Simulation summary

Task: estimate the r²SCAN result for MgLa₂TaO₆ (magnesium lanthanum tantalum oxide) (R3̄, rhombohedral) (remark: doubtful: a missing or small moment may come from starting with too little spin, or none).
Answer: density of states within about 0.2 eV of the Fermi energy 0.411 states/eV per atom

Q: What does PBEsol give for In2GaAs3 (C2/m)?
A: The cell volume per atom is 21.8 Å³ per atom.

Task: estimate the LDA result for cubic SrTiO₃ (Pm3̄m, cubic).
Answer: calculated band gap 1.85 eV
As measured, it has a band gap of 3.2 eV (cubic perovskite).

Q: What does HSE06 give for kesterite Ag₂CdSnSe₄?
A: The calculated band gap is 0.92 eV.

Task: estimate the r²SCAN result for Bi₂WO₆ (bismuth tungsten oxide) (Aea2, orthorhombic) (-1.5% biaxial strain in the (001) plane).
Answer: cell volume per atom 13.6 Å³ per atom
Experiment gives unstrained Bi2WO6 (Pca21) a volume of 13.55 Å³/atom (diffraction).

Q: What does BEEF-vdW give for MgPb₄SSe₄ (I4/m, tetragonal) (at 6 GPa)?
A: The cell volume per atom is 25.7 Å³ per atom.

Q: What does r²SCAN give for KNaBeGeCl₆ (R3, rhombohedral) (-1% biaxial strain in the (0001) plane) (remark: doubtful)?
A: The harmonic average of the effective mass of holes over crystal directions is 4.396 m_0.

Q: What does rev-vdW-DF2 give for BiRuO₃ (bismuth ruthenium oxide) (Pm3̄m, cubic)?
A: The density of states within about 0.2 eV of the Fermi energy is 0.761 states/eV per atom, the near-EF spin polarization is -40.52 % and the largest local magnetic moment (spin contribution) is 0.679 Bohr magnetons.